{"formula": "dihafnium silicide", "sg": "No. 140", "xc": "PET-MAD-S 1.6 (machine-learned potential)", "volume [Å³/atom]": 19}
{"formula": "SnSi4Ge2C", "sg": "Pm", "xc": "PET-MAD-S 1.6 (machine-learned potential)", "volume [Å³/atom]": 20}
{"formula": "Cs2CaCl4", "sg": "I4/mmm", "xc": "PET-OMat-S (machine-learned potential)", "volume [Å³/atom]": 37}
{"formula": "NaLiTeO4", "sg": "I-4", "case": "+1.6% uniaxial strain along [110]", "xc": "DFT-PBEsol", "volume [Å³/atom]": 16}
{"formula": "Mg3ZnO4", "sg": "P4/mmm", "xc": "rigid-ion Morse (force field)", "volume [Å³/atom]": 9}
{"formula": "SbGa₂NAs₂", "sg": "No. 44", "xc": "DFT-PBEsol", "volume [Å³/atom]": 21}
{"formula": "RhGaS", "sg": "Pmn21", "xc": "DFT (r2SCAN)", "volume [Å³/atom]": 16}
{"formula": "RhCu₅", "sg": "No. 10", "xc": "DFT-PBEsol", "volume [Å³/atom]": 12}
{"formula": "Ga₂AsSb", "sg": "No. 156", "xc": "HISS", "volume [Å³/atom]": 25}
{"formula": "Zr₂SeS", "sg": "No. 74", "xc": "rVV10", "volume [Å³/atom]": 20}
{"formula": "Ti₃Ni₂Zn₃", "sg": "No. 189", "xc": "DFT (r2SCAN)", "volume [Å³/atom]": 14}
{"formula": "La₆AlInC₂", "sg": "No. 225", "xc": "hybrid DFT (HSE06)", "volume [Å³/atom]": 29}
{"formula": "MgSi₂", "sg": "No. 166", "xc": "r2SCAN+rVV10", "volume [Å³/atom]": 19}
{"formula": "La2PdZnAs2O2", "sg": "P-4m2", "case": "+1.6% biaxial strain in the (110) plane", "xc": "MACE-MPA-0 (machine-learned potential)", "volume [Å³/atom]": 19}
{"formula": "ZrTa3Si4Te4", "sg": "I4mm", "xc": "HSE06+D3(BJ)", "volume [Å³/atom]": 20}
{"formula": "θ-manganese mononitride", "case": "-1.5% uniaxial strain along [110]", "xc": "MACE-MPA-0 (machine-learned potential)", "volume [Å³/atom]": 9}
{"formula": "CdHg₅Se₂Te₄", "sg": "No. 8", "case": "at 1 GPa", "xc": "Stillinger-Weber (force field)", "volume [Å³/atom]": 31}
{"formula": "B19 VPt", "sg": "No. 51", "xc": "optB88-vdW", "volume [Å³/atom]": 14, "experimental value": "VPt (P4/mmm): volume = 14.08 Å³/atom (diffraction)"}
{"formula": "ScSnTe", "sg": "No. 129", "case": "-1% biaxial strain in the (001) plane", "xc": "hybrid DFT (HSE06)", "volume [Å³/atom]": 25}
{"formula": "Ag2HgGeSe4", "sg": "I-42m", "xc": "DFT-PBEsol", "volume [Å³/atom]": 26}
{"formula": "chalcopyrite-type zinc germanium phosphide", "case": "+3.6% biaxial strain in the (001) plane", "xc": "MACE-MPA-0 (machine-learned potential)", "volume [Å³/atom]": 21, "experimental value": "unstrained ZnGeP2 (I-42d): volume = 20.05 Å³/atom (diffraction)"}
{"formula": "LiLa₂CuO₂S₂", "sg": "No. 115", "case": "+0.8% biaxial strain in the (100) plane", "xc": "r2SCAN+D4", "volume [Å³/atom]": 17}
{"formula": "sodium diselenide", "sg": "No. 12", "xc": "LC-ωPBE", "volume [Å³/atom]": 24}
{"formula": "Ag₂CdSiS₄", "sg": "No. 31", "case": "+1.6% biaxial strain in the (010) plane", "xc": "DFT (r2SCAN)", "volume [Å³/atom]": 23}
{"formula": "B₂NSb", "sg": "No. 160", "xc": "DFT (LDA)", "volume [Å³/atom]": 12}
{"formula": "LaSc₂NSe₂", "sg": "No. 164", "xc": "mBEEF", "volume [Å³/atom]": 19}
{"formula": "Rb₂CaZnF₆", "sg": "No. 225", "xc": "DFT (r2SCAN)", "volume [Å³/atom]": 16}
{"formula": "In₂SbTe", "sg": "No. 123", "xc": "DFT (r2SCAN)", "volume [Å³/atom]": 29}
{"formula": "Cs2MoOBr5", "sg": "I4mm", "case": "-1.5% biaxial strain in the (001) plane", "xc": "AM05", "volume [Å³/atom]": 34}
{"formula": "PbAu₂ZnGa", "sg": "No. 156", "xc": "PET-MAD-S 1.6 (machine-learned potential)", "remark": "doubtful: it relaxed to a cell whose proportions differ from the given one's by over 8%", "volume [Å³/atom]": 22}
{"formula": "ZnY₂ScN", "sg": "No. 123", "xc": "SevenNet-l3i5 (machine-learned potential)", "volume [Å³/atom]": 20}
{"formula": "Hf₄C₃N", "sg": "No. 123", "xc": "PET-MAD-S 1.6 (machine-learned potential)", "volume [Å³/atom]": 12}